With r²SCAN, we obtain for Pt2IrMo (C2/m) a crystal density of 18.87 g/cm^3, an energy above the lowest-energy combination of other phases of 72 meV per atom, a cohesive energy (E_coh) of 6.29 eV atom⁻¹ and a density of states at the Fermi energy of 0.70 per eV per atom.
Calculations on PtIr5Os2Mo2 (C2/m) with r²SCAN yield a crystal density of 19.91 g/cm^3, an energy above the lowest-energy combination of other phases of 67 meV per atom, a cohesive energy (E_coh) of 7.10 eV atom⁻¹ and a density of states at the Fermi energy of 0.68 per eV per atom.
With r²SCAN, we obtain for HfZr2Ge (P42/n) a volume of 21 Å³ per atom.
With r²SCAN, we obtain for a Vac_Se× center in Sc3SiSe2 (C2/c) a vacancy-induced Δμ_tot of 0.00 Bohr magnetons.
With r²SCAN, we obtain for Cs2Hg3C22 (C2/m) a crystal density of 4.92 g/cm^3, an energy above the lowest-energy combination of other phases of 29 meV per atom, a cohesive energy (E_coh) of 6.35 eV atom⁻¹ and a density of states at the Fermi energy of 0.20 per eV per atom.
With r²SCAN, we obtain for Pt4Ge3 (I-43d) a shear modulus G of 16.7 GPa and an elastic modulus of 47.3 GPa.
Calculations on CuNaRb4O3 (C2/m) with r2SCAN+rVV10 yield a crystal density of 3.66 g/cm^3, an energy above the lowest-energy combination of other phases of 63 meV per atom and a cohesive energy (E_coh) of 3.05 eV atom⁻¹.
Calculations on TcRu11O47Br (P1) with HSE yield a computed band-gap energy of 2.9 eV.
With r2SCAN+rVV10, we obtain for RbKBiBO6C (R-3m) a magnetic moment of 0.0 Bohr magnetons per atom.
With r2SCAN+rVV10, we obtain for Cd3LaPSe3 (R3m) (elements: metals) a lowest antisite pair formation energy of 1.62 eV.
With r2SCAN+U, we obtain for Cr2NiO4 (P4_32_12) a K0 of 185 GPa. As measured, Cr2NiO4 (I41/amd) has a bulk modulus of 183 GPa (powder, 300 K, synchrotron XRD in helium-loaded diamond-anvil cell).
With HSE, we obtain for Ac2Si2S7 (P2_1/c) a computed band-gap energy of 3.6 eV.